DFT results

When MgK2H3F (Immm) is calculated with r2SCAN+D4, the lowest optical phonon at the zone centre (negative if imaginary) is 114.9 cm⁻¹, the mean electronic relative permittivity is 2.627 and the long-wavelength refractive index (mean over directions) is 1.621.
We ran DFT-PBEsol on Al5As2P3 (R3m) (biaxial ε_∥ = -0.75%, (0001) plane) and found that its lowest optical phonon at the zone centre (negative if imaginary) is 57.35 cm⁻¹, its mean electronic relative permittivity is 8.731, its long-wavelength refractive index (mean over directions) is 2.955 and its birefringence (extraordinary less ordinary index) is 0.012.
We ran DFT-r2SCAN on B5N3PAs (Imm2) and found that its lowest optical phonon at the zone centre (negative if imaginary) is 181.3 cm⁻¹, its mean lattice thermal conductivity at 300 K is 74.57 W/(m K) and its mean lattice thermal conductivity at 300 K with a single isotope of each element is 78.19 W/(m K).
When SnRu2MnSc2 (P-3m1) is calculated with DFT-r2SCAN, the lowest optical phonon at the zone centre (negative if imaginary) is 111.0 cm⁻¹.
We ran BEEF-vdW on InAlSc2 (Fm-3m) (in the Sc2ZnIn lattice) and found that its lowest optical phonon at the zone centre (negative if imaginary) is 170.6 cm⁻¹.
When Al2ZnW (I-4m2) (pressure: 5 GPa) is calculated with PET-MAD-S 1.6 (machine-learned potential), the lowest optical phonon at the zone centre (negative if imaginary) is 155.5 cm⁻¹.
We ran DFT-r2SCAN on gallium(III) antimonide (GaSb) (Pa-3) (remark: metallic, and in good metals electrons carry most of the heat; the lattice part leaves out scattering by electrons, so may be too high) and found that its lowest optical phonon at the zone centre (negative if imaginary) is 50.33 cm⁻¹, its mean lattice thermal conductivity at 300 K is 11.05 W/(m K) and its mean lattice thermal conductivity at 300 K with a single isotope of each element is 11.16 W/(m K). Experimentally, GaSb (F-43m) has a thermal conductivity of 40 W/(m K) (300 K).
We ran DFT-r2SCAN on InNbO4 (Pnc2) (+2.4% biaxial strain in the (001) plane, other dimensions held) and found that its lowest optical phonon at the zone centre (negative if imaginary) is 117.8 cm⁻¹, its mean electronic relative permittivity is 4.876 and its long-wavelength refractive index (mean over directions) is 2.208.
We ran PET-OMat-S (machine-learned potential) on MgZn3Se2Te2 (Pm) and found that its lowest optical phonon at the zone centre (negative if imaginary) is 37.97 cm⁻¹.
We ran PET-OMat-S (machine-learned potential) on CuIrLa (P-6m2) and found that its lowest optical phonon at the zone centre (negative if imaginary) is 81.34 cm⁻¹.
When SrRu2O6 (P-31m) is calculated with DFT-r2SCAN, the lowest optical phonon at the zone centre (negative if imaginary) is 105.5 cm⁻¹.
We ran SevenNet-l3i5 (machine-learned potential) on Au5Pt (Cmmm) and found that its lowest optical phonon at the zone centre (negative if imaginary) is 54.17 cm⁻¹.